DFT results

Compound & Symmetry & Case & Method & Calculated band gap [eV] & experiment \\
\hline
6H-SiC & P63mc & started as P63mc & PBE0 & 3.7 & band gap 2.86 eV (6H, 298 K, indirect) \\
TlBiS2 & R-3m & at 0.5 GPa & HSE06@PBE & 0.8 & TlBiS2 (R-3m) at ambient pressure: band gap 0.4 eV \\
PbSnO3 & R32 & - & HSE06@PBE & 2.6 & PbSnO3 (Fd-3m): band gap 2.8 eV (powder, UV-vis diffuse reflectance) \\
Ti-Co-Ga compound TiCoGa$_{5}$ & P4/mmm & -1% strain applied along the [001] axis & GGA-PBE & 0.0 & - \\
InB$_{7}$N$_{8}$ & Amm2 & 1 GPa & PBE0@PBE & 3.1 & - \\
Ca$_{2}$H$_{2}$ClBr & P4mm & (001) biaxial strain, ε = -2% & PBE+D2 & 3.9 & - \\
TaNbN2 & Imm2 & - & GGA-PBEsol & 0.4 & - \\
strontium hafnium selenide & Pm$\bar{3}$m & - & HSE06 & 0.8 & - \\
Ge3Si3N8 & Pm & - & GGA-PBEsol & 3.3 & - \\
lithium nickel indium fluoride (LiNi$_{2}$InF$_{8}$) & I422 & - & mBJ & 5.5 & - \\
Ni-Cu-Al compound Ni$_{3}$Cu$_{3}$Al$_{2}$ & R$\bar{3}$m & same cell size and shape as Ni$_{3}$Cu$_{3}$Sn$_{2}$ & LDA (VWN) & 0.0 & - \\
RuCoIr2Si8 & P2/m & - & vdW-DF-cx & 0.0 & - \\
Cr3GaB4 & Pmmm & +1.2% biaxial strain in the (001) plane & revTPSS & 0.0 & - \\
ZrTaMn & Imma & -2% biaxial strain in the (010) plane & GGA-PBE & 0.0 & - \\
cubic BaTiO3 & Pm-3m & - & GGA-PBE & 1.7 & band gap 3.41 eV (thermal gap from high-temperature equilibrium conductivity (above 600 C), conductivity minimum vs PO2) \\
ordered Sn$_{0.75}$Ge$_{0.25}$O & Cm & 8 GPa & HSE06@PBE & 1.6 & - \\